Calculated properties

The (001) face of O2Ti(B) (space group #12) (19.0 Å slab) was studied in DFT (PBE), where its surface formation energy equals 0.39 J/m². In experiments on TiO2 (rutile, P42/mnm), the mean surface energy is 2.2 J/m² (calorimetry).

Within HSE06@PBE, a sheet of Sb2Se2Te (space group #160) (1-layer) (remark: doubtful) is found to have an electron affinity χ of 4.51 eV.

Within DFT (PBE), P substituting for O (site 2 of 2) in SnO2 (space group Cmmm) (under -2.4% of biaxial strain in the (110) plane, 6.25% P) is found to have a total magnetic moment per cell of 1 μB and a max. atomic spin moment ms of 0.392 μB.

PbGeO4 (space group Cmmm) was studied in DFT (PBE), where its ΔHf equals -1.11 eV/atom.

Within DFT (PBEsol), the (100) face of CdPbSe2 (space group #31) (4.0 Å slab) is found to have an ionization energy of 5.18 eV.

In2S3 (space group #167) was studied in DFT (PBE), where its calculated bandgap energy equals 0.26 eV. Measurements on In2S3 (beta, tetragonal, I41/amd) find a band gap of 2.0 eV (single crystal, optical absorption).

The (0001) surface of LuOF (space group R-3m) (18.6 Å film) was studied in DFT (PBEsol), where its ionization energy equals 6.53 eV.

AlMn3Ni4 (space group #229) was studied in DFT (PBEsol), where its near-Fermi-level density of states (DOS, window half-width ≈ 0.4 eV) equals 0.791 states/eV per atom, its spin polarization near the Fermi level equals -32.24 %, its highest Γ-point phonon frequency of the simulation cell equals 330.1 1/cm, its max. atomic spin moment ms equals 3.308 μB and its mixing enthalpy with respect to Pm-3m NiAl and Pm-3m NiMn equals -3.053 meV atom⁻¹.